{"compound": "Pd8Fe3", "space_group": "#12", "method": "r²SCAN", "unit cell dimension a [Å]": 8.632, "lattice constant b [Å]": 3.799, "length of lattice vector c [Å]": 10.01, "ρ [g/cc]": 10.73, "mean NN distance [Å]": 2.677, "∠(a, c) of the conventional cell [deg]": 106.0}
{"compound": "Zn2PdCu3Ca", "space_group": "#42", "method": "r²SCAN", "unit cell dimension a [Å]": 5.003, "lattice constant b [Å]": 9.278, "length of lattice vector c [Å]": 9.129, "ρ [g/cc]": 7.333, "mean NN distance [Å]": 2.538, "shortest bond length from Pd to its first coordination sphere [Å]": 2.554}
{"compound": "CoIr2Ti4", "space_group": "#166", "method": "r²SCAN", "unit cell dimension a [Å]": 4.309, "length of lattice vector c [Å]": 20.84, "ρ [g/cc]": 9.437, "mean NN distance [Å]": 2.607}
{"compound": "Ga4Te2SeS", "space_group": "#6", "system": "uniaxially strained by +2% along [010]", "method": "HSE06+D3", "unit cell dimension a [Å]": 6.657, "lattice constant b [Å]": 3.978, "length of lattice vector c [Å]": 8.488, "ρ [g/cc]": 4.846, "mean NN distance [Å]": 2.466, "shortest bond length from S to its first coordination sphere [Å]": 2.340}
{"compound": "ordered NaSi0.75Ge0.25", "space_group": "#25", "system": "-1% isotropic strain within the (010) plane", "method": "r²SCAN", "unit cell dimension a [Å]": 3.784, "lattice constant b [Å]": 4.716, "length of lattice vector c [Å]": 10.56, "ρ [g/cc]": 2.193, "mean NN distance [Å]": 2.689, "shortest bond length from Na to its first coordination sphere [Å]": 3.035}
{"compound": "Tl2ZnF4", "space_group": "I4/mmm", "measured": "a = 4.105, c = 14.1 Å (K2NiF4 type)", "method": "HSE06", "unit cell dimension a [Å]": 4.153, "length of lattice vector c [Å]": 14.21, "ρ [g/cc]": 7.455, "mean NN distance [Å]": 2.293}
{"compound": "GaAg3Te4", "space_group": "#121", "method": "r²SCAN", "unit cell dimension a [Å]": 6.237, "length of lattice vector c [Å]": 12.67, "ρ [g/cc]": 6.088, "mean NN distance [Å]": 2.672}
{"compound": "NiFeMo6Nb8", "space_group": "#69", "system": "at a pressure of 9 GPa", "method": "r²SCAN", "unit cell dimension a [Å]": 6.338, "lattice constant b [Å]": 8.869, "length of lattice vector c [Å]": 17.67, "ρ [g/cc]": 9.583, "mean NN distance [Å]": 2.678, "shortest bond length from Ni to its first coordination sphere [Å]": 2.684}
{"compound": "ordered V3Al0.5Ga0.5", "space_group": "#115", "system": "-0.5% isotropic strain within the (001) plane", "method": "PBEsol", "unit cell dimension a [Å]": 4.746, "length of lattice vector c [Å]": 9.425, "ρ [g/cc]": 6.293, "mean NN distance [Å]": 2.416, "shortest bond length from V to its first coordination sphere [Å]": 2.317, "first-shell V bond distance (max.) [Å]": 2.922}
{"compound": "Ga2NiHf6", "space_group": "#189", "method": "r²SCAN", "unit cell dimension a [Å]": 7.696, "length of lattice vector c [Å]": 3.345, "ρ [g/cc]": 12.28, "mean NN distance [Å]": 2.739, "shortest bond length from Hf to its first coordination sphere [Å]": 2.562, "first-shell Hf bond distance (max.) [Å]": 3.345}
{"compound": "Bi3Ga3Au4", "space_group": "#156", "system": "+1% isotropic strain within the (0001) plane", "method": "r²SCAN", "unit cell dimension a [Å]": 4.498, "length of lattice vector c [Å]": 13.50, "ρ [g/cc]": 11.40, "mean NN distance [Å]": 2.738, "shortest bond length from Bi to its first coordination sphere [Å]": 2.857, "first-shell Bi bond distance (max.) [Å]": 3.036}
{"compound": "Ga3In5N4As4", "space_group": "#160", "method": "r²SCAN", "unit cell dimension a [Å]": 3.792, "length of lattice vector c [Å]": 75.79, "ρ [g/cc]": 6.011, "mean NN distance [Å]": 2.248}
{"compound": "Cu2Rb2STe", "space_group": "#38", "system": "uniaxially strained by +3% along [010]", "method": "HSE06", "unit cell dimension a [Å]": 5.172, "lattice constant b [Å]": 5.473, "length of lattice vector c [Å]": 15.31, "ρ [g/cc]": 3.507, "mean NN distance [Å]": 2.648, "shortest bond length from Te to its first coordination sphere [Å]": 2.454}
{"compound": "CuPdTi2Hf2", "space_group": "#65", "system": "-3.6% isotropic strain within the (001) plane", "method": "r²SCAN", "unit cell dimension a [Å]": 4.185, "lattice constant b [Å]": 10.75, "length of lattice vector c [Å]": 4.481, "ρ [g/cc]": 10.26, "mean NN distance [Å]": 2.709, "shortest bond length from Cu to its first coordination sphere [Å]": 2.692}
{"compound": "Ag3In2Sn2", "space_group": "I4mm", "system": "-1% biaxial strain in the (001) plane", "method": "PBEsol", "unit cell dimension a [Å]": 3.328, "length of lattice vector c [Å]": 27.08, "ρ [g/cc]": 8.754, "mean NN distance [Å]": 2.971, "shortest bond length from Ag to its first coordination sphere [Å]": 2.820, "first-shell Ag bond distance (max.) [Å]": 3.723}
{"compound": "Fe3NiSi4", "space_group": "R3", "system": "at 5 GPa", "method": "PBEsol", "unit cell dimension a [Å]": 6.185, "length of lattice vector c [Å]": 7.660, "ρ [g/cc]": 6.646, "mean NN distance [Å]": 2.267, "shortest bond length from Fe to its first coordination sphere [Å]": 2.255, "first-shell Fe bond distance (max.) [Å]": 2.720}
{"compound": "Ni9ScY2", "space_group": "#166", "system": "at a pressure of 1.5 GPa", "method": "PBEsol", "unit cell dimension a [Å]": 4.812, "length of lattice vector c [Å]": 23.95, "ρ [g/cc]": 7.789, "mean NN distance [Å]": 2.487, "shortest bond length from Ni to its first coordination sphere [Å]": 2.383, "first-shell Ni bond distance (max.) [Å]": 3.092}
{"compound": "LaSrAsSe", "space_group": "#160", "method": "HSE06", "unit cell dimension a [Å]": 4.408, "length of lattice vector c [Å]": 21.68, "ρ [g/cc]": 5.194, "mean NN distance [Å]": 3.076}
{"compound": "MgCd2Hg2S5", "space_group": "R3m", "system": "at 2 GPa", "method": "r²SCAN", "unit cell dimension a [Å]": 4.104, "length of lattice vector c [Å]": 50.11, "ρ [g/cc]": 5.524, "mean NN distance [Å]": 2.496, "shortest bond length from Mg to its first coordination sphere [Å]": 2.419, "first-shell Mg bond distance (max.) [Å]": 2.458}
{"compound": "BAlN2", "space_group": "#29", "system": "-3% isotropic strain within the (001) plane", "method": "r²SCAN", "unit cell dimension a [Å]": 4.665, "lattice constant b [Å]": 5.702, "length of lattice vector c [Å]": 4.547, "ρ [g/cc]": 3.613, "mean NN distance [Å]": 1.626, "shortest bond length from B to its first coordination sphere [Å]": 1.552}
{"compound": "Sn4Si9C", "space_group": "Cm", "system": "+1.6% uniaxial strain along [001]", "method": "r²SCAN", "unit cell dimension a [Å]": 17.00, "lattice constant b [Å]": 3.900, "length of lattice vector c [Å]": 9.967, "ρ [g/cc]": 4.004, "mean NN distance [Å]": 2.311, "shortest bond length from C to its first coordination sphere [Å]": 1.938}
{"compound": "Ag5ScAs", "space_group": "#123", "method": "r²SCAN", "unit cell dimension a [Å]": 4.278, "length of lattice vector c [Å]": 7.376, "ρ [g/cc]": 8.110, "mean NN distance [Å]": 2.780, "shortest bond length from Sc to its first coordination sphere [Å]": 2.937, "first-shell Sc bond distance (max.) [Å]": 3.025}
{"compound": "C20H8Cl4N2", "space_group": "#14", "system": "at a pressure of 2 GPa", "method": "r²SCAN+D3(BJ)", "unit cell dimension a [Å]": 3.649, "lattice constant b [Å]": 11.82, "length of lattice vector c [Å]": 16.59, "ρ [g/cc]": 1.956, "mean NN distance [Å]": 1.271, "shortest bond length from Cl to its first coordination sphere [Å]": 1.712}
{"compound": "PtAg3Cu4", "space_group": "Pmm2", "system": "+1% biaxial strain in the (100) plane", "method": "r²SCAN", "unit cell dimension a [Å]": 3.795, "lattice constant b [Å]": 4.013, "length of lattice vector c [Å]": 7.498, "ρ [g/cc]": 11.24, "mean NN distance [Å]": 2.622, "shortest bond length from Pt to its first coordination sphere [Å]": 2.604}
{"compound": "ditungsten boride", "space_group": "#140", "system": "at a pressure of 9 GPa", "measured": "W2B (I4/mcm) at ambient pressure: a = 5.564, c = 4.74 Å (tabulated value quoted from Samsonov et al.); W2B (γ, tetragonal, I4/mcm) at ambient pressure: density = 17.14 g/cm³", "method": "r²SCAN", "unit cell dimension a [Å]": 5.513, "length of lattice vector c [Å]": 4.723, "ρ [g/cc]": 17.51, "mean NN distance [Å]": 2.363, "shortest bond length from W to its first coordination sphere [Å]": 2.363, "first-shell W bond distance (max.) [Å]": 3.014}
{"compound": "ordered Cd0.4Zn0.6Se", "space_group": "#119", "system": "+2.4% isotropic strain within the (001) plane", "method": "HSE06", "unit cell dimension a [Å]": 4.238, "length of lattice vector c [Å]": 28.74, "ρ [g/cc]": 5.249, "mean NN distance [Å]": 2.547, "shortest bond length from Zn to its first coordination sphere [Å]": 2.502, "first-shell Zn bond distance (max.) [Å]": 2.506}
{"compound": "ordered Mg0.25Cd0.75Se", "space_group": "#12", "system": "uniaxially strained by +3% along [100]", "method": "HSE06", "unit cell dimension a [Å]": 13.62, "lattice constant b [Å]": 3.952, "length of lattice vector c [Å]": 6.857, "ρ [g/cc]": 6.202, "mean NN distance [Å]": 2.797, "shortest bond length from Cd to its first coordination sphere [Å]": 2.818}
{"compound": "Zr2TiC2", "space_group": "#71", "method": "r²SCAN", "unit cell dimension a [Å]": 3.224, "lattice constant b [Å]": 4.708, "length of lattice vector c [Å]": 9.511, "ρ [g/cc]": 5.850, "mean NN distance [Å]": 2.227, "shortest bond length from Ti to its first coordination sphere [Å]": 2.215}
{"compound": "ordered W3Se0.5S1.5", "space_group": "#38", "method": "r²SCAN+rVV10", "unit cell dimension a [Å]": 4.160, "lattice constant b [Å]": 4.159, "length of lattice vector c [Å]": 19.60, "ρ [g/cc]": 12.52, "mean NN distance [Å]": 2.536}
{"compound": "SrSbS4", "space_group": "#2", "system": "-1.5% isotropic strain within the (001) plane", "method": "r²SCAN", "unit cell dimension a [Å]": 5.482, "lattice constant b [Å]": 6.882, "length of lattice vector c [Å]": 8.520, "ρ [g/cc]": 3.675, "mean NN distance [Å]": 2.422, "shortest bond length from S to its first coordination sphere [Å]": 2.076}
{"compound": "Cu6Co3TiZr2", "space_group": "#69", "method": "r²SCAN", "unit cell dimension a [Å]": 5.016, "lattice constant b [Å]": 8.220, "length of lattice vector c [Å]": 15.07, "ρ [g/cc]": 8.427, "mean NN distance [Å]": 2.460, "shortest bond length from Ti to its first coordination sphere [Å]": 2.419}
{"compound": "Pd3Cr", "space_group": "#139", "system": "at a pressure of 5 GPa", "method": "r²SCAN", "unit cell dimension a [Å]": 3.884, "length of lattice vector c [Å]": 15.31, "ρ [g/cc]": 10.68, "mean NN distance [Å]": 2.720, "shortest bond length from Cr to its first coordination sphere [Å]": 2.721, "first-shell Cr bond distance (max.) [Å]": 2.747}